Computed values

| Formula | Symmetry | System | Functional | Volume [A^3/atom] | experimental value |
|---|---|---|---|---|---|
| rutile tantalum dioxide | P42/mnm | - | vdW-DF-cx | 11.7 | TaO2 (I41/a): volume = 11.31 Å³/atom (diffraction) |
| Ga2NiRhLa | I-4m2 | - | rVV10 | 18.9 | - |
| Pd2Cl5F3 | Cm | under biaxial strain of -1.2% in the (001) plane | DFT (r2SCAN) | 19.1 | - |
| Sn2CuAuNi4 | Amm2 | - | SOGGA | 13.5 | - |
| TbZnSn2 | P4/nmm | - | SevenNet-0 (machine-learned potential) | 23.7 | - |
| GaIn2La3 | P-3m1 | +0.75% uniaxial strain parallel to [11-20] | DFT (r2SCAN) | 29.7 | - |
| zinc(II) oxide | - | under biaxial strain of +0.8% in the (10-10) plane | PET-MAD-S 1.6 (machine-learned potential) | 11.9 | unstrained ZnO (P63mc): volume = 11.80 Å³/atom (diffraction) |
| AlAuSeS | P2 | - | SevenNet-0 (machine-learned potential) | 21.0 | - |
| Al3YN4 | Pmm2 | - | DFT-PBEsol | 12.0 | - |
| Ti3Pt2Si | P4/mmm | - | TM | 14.8 | - |
| Mo2Nb | Cmcm | - | TM | 16.3 | - |
| InAuSb | P4/nmm | - | MACE-MPA-0 (machine-learned potential) | 25.9 | - |
| ordered Ta0.5Nb0.5Al3 | P4/mmm | - | HISS | 16.8 | - |
| magnesium dichloride | P42/mnm | - | MACE-MPA-0 (machine-learned potential) | 22.5 | MgCl2 (P-3m1): volume = 22.68 Å³/atom (diffraction) |
| Al3GaB2P6 | P3m1 | - | DFT-PBEsol | 17.3 | - |
| ZrIr2In | P4/mmm | - | hybrid DFT (HSE06) | 17.0 | - |
| Si2Te | Cmcm | external pressure of 2 GPa | rVV10 | 25.3 | - |
| ordered Sr1.5Ca0.5Zn | P4/mmm | - | DFT (r2SCAN) | 35.7 | - |
| LaZr3Al8 | P3m1 | - | hybrid DFT (HSE06) | 18.9 | - |
| WMoTa2N4 | Amm2 | - | PET-OMat-S (machine-learned potential) | 10.6 | - |
| BaSrAuO2I | C2/m | - | DFT (r2SCAN) | 26.8 | - |
| Cd2Sn2SSe3 | R3m | - | SevenNet-l3i5 (machine-learned potential) | 25.0 | - |
| LaKSi2O6 | Fm-3m | - | LC-ωPBE | 9.7 | - |
| Ca2CuZn3 | R-3m | - | rVV10 | 19.7 | - |